Computed values

Q: What does HSE06 give for C$_{12}$H$_{30}$I$_{4}$N$_{2}$ (No. 12) (under an applied pressure of 6 GPa)?
A: The theoretical lowest direct band-gap energy E$_{dir}$ is 2.819 eV.

Task: estimate the MS-PBEl result for chalcopyrite CuBSe$_{2}$.
Answer: theoretical lowest direct band-gap energy E$_{dir}$ 1.649 eV

Task: estimate the DD-PBE0 result for C$_{6}$H$_{8}$N$_{10}$O$_{10}$ (No. 2) (biaxial ε$_{∥}$ = -0.5%, (001) plane).
Answer: theoretical lowest direct band-gap energy E$_{dir}$ 5.076 eV

Task: estimate the evGW@r2SCAN result for lead sulfide (No. 38).
Answer: theoretical lowest direct band-gap energy E$_{dir}$ 1.142 eV
In the lab, PbS (rocksalt, Fm-3m) shows a smallest direct gap of 0.41 eV (300 K).

Task: estimate the HSE12s result for a 2D form of Mo1 O6 W1 (strained +0.8% along both in-plane axes).
Answer: theoretical lowest direct band-gap energy E$_{dir}$ 4.199 eV, direction-averaged hole mass m$_{h}$ (harmonic mean) 1.084 m₀, strain energy per atom 1.206 meV per atom and average in-plane stress (tensile positive) 1.681 N/m

Q: What does HSE06@PBE give for germanium carbide (No. 166)?
A: The theoretical lowest direct band-gap energy E$_{dir}$ is 2.632 eV.

Task: estimate the DD-r2SCANH result for CaTi2O4-type magnesium aluminate.
Answer: theoretical lowest direct band-gap energy E$_{dir}$ 8.910 eV

Q: What does BEEF-vdW give for rhombohedral boron nitride (under an applied pressure of 3 GPa)?
A: The theoretical lowest direct band-gap energy E$_{dir}$ is 4.867 eV.
In the lab, BN (hexagonal (layered), P63/mmc) shows a smallest direct gap of 6.42 eV (film, 300 K, photocurrent excitation spectroscopy).

Q: What does HSE06 give for Ag1 Al2 Na1 Te4 (No. 82) (lattice fixed to that of AgCuAl$_{2}$Te$_{4}$)?
A: The theoretical lowest direct band-gap energy E$_{dir}$ is 2.976 eV.

Task: estimate the RS-DDH result for cesium tetraiodozincate (No. 11) (lattice fixed to that of Cs$_{2}$CdI$_{4}$).
Answer: theoretical lowest direct band-gap energy E$_{dir}$ 5.346 eV

Q: What does revTPSS give for As3 Ca2 Cs1 Mg2 (No. 47)?
A: The theoretical lowest direct band-gap energy E$_{dir}$ is 1.297 eV.

Task: estimate the AM05 result for C3 Cl1 N1 (No. 11) (under an applied pressure of 3 GPa).
Answer: theoretical lowest direct band-gap energy E$_{dir}$ 3.501 eV

Q: What does DSH give for C20H12Cl2N4O4 (Cc)?
A: The theoretical lowest direct band-gap energy E$_{dir}$ is 3.704 eV.

Q: What does r2SCAN+D3(BJ) give for CH$_{3}$Cl (No. 36) (under an applied pressure of 1.5 GPa)?
A: The theoretical lowest direct band-gap energy E$_{dir}$ is 6.268 eV.

Q: What does DD-PBE0 give for C$_{12}$H$_{10}$Cl$_{2}$ZnN$_{2}$O$_{4}$ (No. 2) (uniaxial strain ε = -3% along [100])?
A: The theoretical lowest direct band-gap energy E$_{dir}$ is 5.466 eV.

Q: What does HSE06 give for Rb3K2LiBi2 (R-3m)?
A: The theoretical lowest direct band-gap energy E$_{dir}$ is 0.779 eV, the direction-averaged hole mass m$_{h}$ (harmonic mean) is 0.965 m₀, the G$_{H}$ is 5.33 GPa, the Young's modulus (Voigt–Reuss–Hill average) is 13.87 GPa, the stiffness matrix element C11 is 24.88 GPa and the stiffness matrix element C12 is 8.73 GPa.

Q: What does PBEsol give for Cd2 Se3 Zn1 (No. 156) (lattice fixed to that of Cd$_{2}$ZnS$_{3}$)?
A: The theoretical lowest direct band-gap energy E$_{dir}$ is 0.771 eV.
As measured, unstrained Cd2 Se3 Zn1 (alloy, P63mc) has a band gap of 1.99 eV (295 K, photoluminescence).

Q: What does B3LYP give for Cd1 Mg2 S4 Sn1 (No. 12) (lattice fixed to that of Mg$_{2}$SnCdSe$_{4}$)?
A: The theoretical lowest direct band-gap energy E$_{dir}$ is 2.820 eV.

Q: What does MS-PBEl give for Cu2 O4 Sr1 (No. 88)?
A: The theoretical lowest direct band-gap energy E$_{dir}$ is 1.074 eV.

Q: What does GW (G0W0@PBE) give for C7 Si5 Ti2 (No. 160)?
A: The theoretical lowest direct band-gap energy E$_{dir}$ is 1.928 eV.

Task: estimate the HSE06 result for Hg1 S4 Te1 Zn4 (No. 44).
Answer: theoretical lowest direct band-gap energy E$_{dir}$ 1.238 eV

Task: estimate the r2SCAN0 result for beta-CuCNS (No. 186) (uniaxial strain ε = -0.8% along [1$\bar{1}$00]).
Answer: theoretical lowest direct band-gap energy E$_{dir}$ 4.548 eV
When CuCNS (rhombohedral beta-CuCNS, R3m) is measured, the smallest direct gap is 3.84 eV (film, UV-vis absorption).

Task: estimate the GW (G0W0@r2SCAN) result for B2 In1 O6 Sc1 (No. 148).
Answer: theoretical lowest direct band-gap energy E$_{dir}$ 6.777 eV

Q: What does HSE06 give for Ag5PO4F2 (Amm2)?
A: The theoretical lowest direct band-gap energy E$_{dir}$ is 2.009 eV.

Task: estimate the rVV10 result for C$_{4}$H$_{6}$N$_{2}$Te$_{2}$Ge (No. 59).
Answer: theoretical lowest direct band-gap energy E$_{dir}$ 2.331 eV

Q: What does HSE06+D3 give for As1 S2 (No. 5)?
A: The theoretical lowest direct band-gap energy E$_{dir}$ is 3.111 eV.

Task: estimate the AM05 result for Cs1 Nb1 O4 Rb2 (No. 121).
Answer: theoretical lowest direct band-gap energy E$_{dir}$ 3.572 eV

Q: What does HSE06 give for Hf1 Re2 S3 Se2 Te1 (No. 8) (biaxially strained by -2.4% in the (001) plane, cell otherwise fixed)?
A: The theoretical lowest direct band-gap energy E$_{dir}$ is 1.525 eV.

Task: estimate the HSE06+D3 result for tin(IV) fluoride (No. 217) (remark: doubtful: two programs disagree under rev-vdW-DF2).
Answer: theoretical lowest direct band-gap energy E$_{dir}$ 5.138 eV

Q: What does HSE06+D3 give for HfZr2S5Te (P1) (-1% biaxial strain in the (001) plane)?
A: The theoretical lowest direct band-gap energy E$_{dir}$ is 1.788 eV, the direction-averaged hole mass m$_{h}$ (harmonic mean) is 0.365 m₀, the strain energy per atom is 2.387 meV per atom and the mean in-plane normal stress in the tension-positive convention is -1.470 GPa.

Task: estimate the HSEsol result for RbLiH2Br2Cl2 (C2) (-2.4% uniaxial strain along [010]).
Answer: theoretical lowest direct band-gap energy E$_{dir}$ 5.546 eV

Task: estimate the r2SCAN+D3(BJ) result for Hf5 S6 Te4 (No. 156) (biaxial ε$_{∥}$ = +1.5%, (0001) plane) (remark: doubtful: the gap is so narrow that the bands may be crossed or inverted).
Answer: theoretical lowest direct band-gap energy E$_{dir}$ 0.446 eV